Co2PdNi(11-20) slab in P-6m2, hexagonal, 5.1 Å thick film by GGA-PBEsol → mean distance to the nearest neighbour 2.385 Å, distance between the film's outermost nuclei 4.210 Å, shortest distance between two atoms 2.323 Å
TiIrCuAl(110) slab in F-43m, cubic, 6.4 Å thick film by HSE (remark: doubtful: it includes the strain energy of another functional's geometry) → surface energy 1.93 J/m²
CeCoC2(010) slab in Cc, monoclinic, 5.2 Å thick film by HSE → calculated smallest direct gap 0.672 eV
BaAu2GeTe4(010) slab in I222, orthorhombic, 15.9 Å thick film by r2SCAN+SOC (remark: doubtful: it includes the strain energy of another functional's geometry) → surface energy 0.16 J/m²
C40 TaGe2 in P6422 by AM05 → density of states within about 0.4 eV of the Fermi level 0.322 states/eV per atom
Ba2CoN2 in I4/mmm by GGA-PBEsol → net magnetic moment 0.20 μB per atom
Au6Ag2Ge in Cmmm, orthorhombic by r2SCAN+SOC → formation energy 0.04 eV per atom
BaMnAs2O8(100) slab in C2/m, monoclinic, 12.1 Å thick film by r²SCAN (remark: not the ground state) → largest spin moment on one atom 2.597 μB
La2Au3ZnGa4 in P-4m2, tetragonal, In substituting for Ga (site 1 of 3), 1/16 substitution by r2SCAN+SOC → density of states within about 0.4 eV of the Fermi level 0.422 states/eV per atom
Si4CGe3 in P-4m2, tetragonal, As substituting for Ge (site 1 of 2), 1/12 substitution by r2SCAN+SOC (remark: doubtful: it includes the strain energy of another functional's geometry) → substitution energy 0.04 eV
Zr12PdIn3 in P4/mmm, tetragonal, Ti substituting for Zr (site 3 of 5), Ti doping level: 8.33% by HSE → density of states within about 0.4 eV of the Fermi level 0.823 states/eV per atom
MgZn6Ga2 in Immm, orthorhombic by SevenNet-0 (machine-learned potential) (remark: without LO-TO splitting) → highest zone-center phonon frequency 172 cm⁻¹
Zr5RuSb3 in P6_3/mcm, hexagonal, neutral Sb vacancy, 36-atom cell, μi = μi(pure element) by HSE (remark: doubtful: it includes the strain energy of another functional's geometry) → formation energy 3.38 eV
W4Rh5Zn in P4/mmm, tetragonal by r²SCAN → density of states within about 0.4 eV of the Fermi level 0.482 states/eV per atom
4H-tin disulfide in P6_3mc, hexagonal, Be substituting for Sn, 1/8 substitution by SCAN+rVV10 → calculated widest gap near the Fermi level 1.365 eV, calculated gap between filled and empty levels 1.365 eV [measured: undoped SnS2 (4-layer polytype, P63mc): band gap 2.22 eV (optical absorption)]
LaSeCl(100) slab in Pnma, orthorhombic, 11.3 Å thick film by DFT-LDA → calculated smallest direct gap 1.364 eV